First-principles data

| Compound | Symmetry | System | Functional | Remark | Result | observed |
|---|---|---|---|---|---|---|
| SnGeO4 | I-4m2 | -1% biaxial strain in the (001) plane | AM05 | - | calculated E_gap 1.41 eV | - |
| TaNbGe | Fmmm | -2% uniaxial strain along [001] | WC | - | N(E) within ~0.2 eV of EF 0.607 states/eV per atom | - |
| BaLiP | P63/mmc, #194 | - | HSE06 hybrid DFT | - | V/N 25.4 Å³/atom | - |
| InZnCa | I4/mmm, #139 | - | r2SCAN meta-GGA | - | V/N 25.0 Å³/atom | - |
| Zr2InN3 | C2/m, #12 | - | GGA-PBEsol | - | V/N 12.1 Å³/atom | - |
| Ca2PdIn | Cmmm | - | DFT-LDA | - | N(E) within ~0.4 eV of EF 0.531 states/eV per atom | - |
| Sr4PbS5 | I4/mmm | - | rSCAN | - | electron effective mass m* 0.24 m_e | - |
| Al2PtHf6 | P-62m, #189 | ε_biax = -3% in the (11-20) plane | vdW-DF-cx | - | N(E) within ~0.2 eV of EF 0.835 states/eV per atom; ΔE vs. the undeformed cell 26.49 meV atom⁻¹; mean biaxial stress (tension positive) -7.301 GPa | - |
| CuBS2 | I-42d | +0.75% biaxial strain in the (100) plane | WC | - | ΔE vs. the undeformed cell 0.776 meV atom⁻¹; mean biaxial stress (tension positive) 1.345 GPa | - |
| Hf4C3N | Pm-3m, #221 | - | r2SCAN meta-GGA | - | theoretical density 12.93 g/cm^3; average nearest-neighbour interatomic distance 2.306 Å; length of lattice vector a 4.612 Å; ⟨dNN⟩ (Hf site, 6-fold coordination) 2.306 Å | - |
| Zn2LiNaCs2O4 | Cm, #8 | - | r2SCAN meta-GGA | - | calculated E_gap 2.55 eV | - |
| MnPb2TeO6 | Fm-3m, #225 | using the Ba2MnTeO6 cell parameters | SCAN | - | net magnetization 0.50 μB per atom | - |
| Co3FeCa2Si2P2 | C2, #5 | +2.4% equibiaxial strain in (001), other strain components zero | LAK | - | N(E) within ~0.2 eV of EF 0.381 states/eV per atom | - |
| CGe2Si5 | P3m1, #156 | - | GFN1-xTB (tight binding) | - | V/N 20.2 Å³/atom | - |
| LaSc2InN4 | I4/mmm | - | r2SCAN meta-GGA | - | electron effective mass m* 0.38 m_e | - |
| AlCa3O | Pm-3m, #221 | - | r2SCAN meta-GGA | - | theoretical density 2.401 g/cm^3; average nearest-neighbour interatomic distance 2.617 Å; length of lattice vector a 4.833 Å; ⟨dNN⟩ (Al site, 12-fold coordination) 3.417 Å | - |
| Rh3AsP | I212121 | - | vdW-DF-cx | - | N(E) within ~0.4 eV of EF 0.562 states/eV per atom | - |
| cobalt arsenic sulfide | P213, #198 | - | PET-MAD-S 1.6 (machine-learned potential) | - | isotropic average of the lattice thermal conductivity tensor at 300 K 26.91 W/mK; average κL at 300 K (isotopically pure) 27.00 W/mK | - |
| Ag3Zr6TiHf2 | Cmmm, #65 | - | PET-MAD-S 1.6 (machine-learned potential) | - | polycrystalline transverse sound velocity 1.950 km/s; Debye characteristic temperature from elastic data 235.6 K | - |
| Sn3Zr8Ge | I4mm, #107 | - | r2SCAN meta-GGA | - | theoretical density 7.186 g/cm^3; average nearest-neighbour interatomic distance 2.901 Å; length of lattice vector a 5.791 Å; c-axis lattice parameter 15.97 Å; average nearest-neighbor distance around Ge (CN = 9) 2.943 Å; average nearest-neighbor distance around Sn (CN = 9) 2.994 Å | - |
| molybdenum | - | - | r2SCAN meta-GGA | - | electronic mean free path at T = 300 K 13.25 nm | - |
| WMoS3Se | P3m1 | +3.6% uniaxial strain along [0001] | rev-vdW-DF2 | without LO-TO splitting | highest optical phonon frequency at Γ 453 cm⁻¹ | - |
| Sc6WO12 | R-3 | - | HSE06 hybrid DFT | - | calculated E_gap 4.67 eV | - |
| Ca2ScS3 | P-3m1 | - | HSE06 hybrid DFT | - | V/N 20.8 Å³/atom | - |
| AlIn5As6 | P-4m2, #115 | using the In5AlP6 cell parameters | TPSSh | - | calculated E_gap 1.20 eV | - |
| In2Al5Sb4As3 | R3m | at 3 GPa | GW (G0W0@PBEsol) | - | calculated Eg^dir 1.270 eV | - |
| aluminum monoxycarbide | R-3m, #166 | - | BEEF-vdW | - | V/N 10.1 Å³/atom | - |
| Sn8SrBa3 | Pmn21, #31 | - | HSE06 hybrid DFT | - | E_form -0.58 eV atom⁻¹ | - |
| Ga2AlCd3Sb3Te3 | Cm, #8 | - | HSE06 hybrid DFT | - | V/N 31.9 Å³/atom | - |
| Bi2STeBr2 | P3m1, #156 | using the Bi2STeCl2 cell parameters | rVV10 | - | calculated E_gap 0.97 eV | - |
| VPtSi | P63/mmc | - | GGA-PBEsol | - | V/N 13.5 Å³/atom | - |
| gallium(III) arsenide | - | - | GGA-PBEsol | without LO-TO splitting | highest optical phonon frequency at Γ 264 cm⁻¹ | highest zone-centre phonon = 269 cm⁻¹ (far-infrared ellipsometry) |